Q: What does DFT-PBEsol give for HgTe (P63mc)?
A: The crystal density is 7.881 g/cc, the mean nearest-neighbour distance is 2.819 angstrom, the a-axis lattice constant is 4.606 angstrom, the unit cell dimension c is 22.59 angstrom and the mean bond length between the Hg site and its 4 nearest neighbours is 2.821 angstrom.
As measured, HgTe (F-43m) has a density of 8.17 g/cm³.

Task: estimate the DFT-PBEsol result for Ir<sub>3</sub>Ag (Cmmm).
Answer: crystal density 19.50 g/cc, mean nearest-neighbour distance 2.712 angstrom, a-axis lattice constant 5.480 angstrom, lattice parameter b 7.844 angstrom, unit cell dimension c 2.712 angstrom and mean bond length between the Ir site and its 12 nearest neighbours 2.742 angstrom

Task: estimate the DFT-PBEsol result for In<sub>6</sub>NSb<sub>5</sub> (Pm).
Answer: crystal density 5.926 g/cc, mean nearest-neighbour distance 2.594 angstrom, a-axis lattice constant 7.693 angstrom, lattice parameter b 4.406 angstrom, unit cell dimension c 10.84 angstrom and β (conventional cell) 90.04 °

Task: estimate the DFT-PBE result for Ir<sub>2</sub>ZnGa<sub>2</sub> (I4/mmm).
Answer: crystal density 12.24 g/cc, mean nearest-neighbour distance 2.599 angstrom, a-axis lattice constant 3.565 angstrom, unit cell dimension c 12.57 angstrom and mean bond length between the Ga site and its 8 nearest neighbours 2.538 angstrom

Q: What does DFT-PBEsol give for Pb<sub>2</sub>SnTiO<sub>6</sub> (Pmm2)?
A: The crystal density is 8.553 g/cc, the mean nearest-neighbour distance is 2.046 angstrom, the a-axis lattice constant is 3.995 angstrom, the lattice parameter b is 7.927 angstrom, the unit cell dimension c is 4.150 angstrom and the mean bond length between the Pb site and its 12 nearest neighbours is 2.878 angstrom.

Q: What does DFT (r2SCAN) give for cubic SrHfO3 (Pm-3m)?
A: The crystal density is 7.537 g/cc, the mean nearest-neighbour distance is 2.223 angstrom, the a-axis lattice constant is 4.106 angstrom and the mean bond length between the Hf site and its 6 nearest neighbours is 2.053 angstrom.
Experiment gives it a = 4.08 Å (E2_1 (perovskite type)). Experiment gives SrHfO3 (perovskite) a density of 7.74 g/cm³ (from unit-cell volume).

Task: estimate the DFT-PBE result for SrCd<sub>2</sub>Sb<sub>2</sub> (P-3m1).
Answer: crystal density 5.884 g/cc, mean nearest-neighbour distance 3.015 angstrom, a-axis lattice constant 4.793 angstrom, unit cell dimension c 7.886 angstrom and mean bond length between the Cd site and its 4 nearest neighbours 2.945 angstrom
In the lab, it shows a = 4.709, c = 7.822 Å (diffraction).

Task: estimate the DFT-PBEsol result for LiBr (P63/mmc).
Answer: crystal density 3.653 g/cc, mean nearest-neighbour distance 2.703 angstrom, a-axis lattice constant 3.792 angstrom, unit cell dimension c 6.342 angstrom and shortest interatomic distance involving Li 2.703 angstrom
Experimentally, LiBr (phase not stated) has a density of 3.464 g/cm³ (298 K, cubic).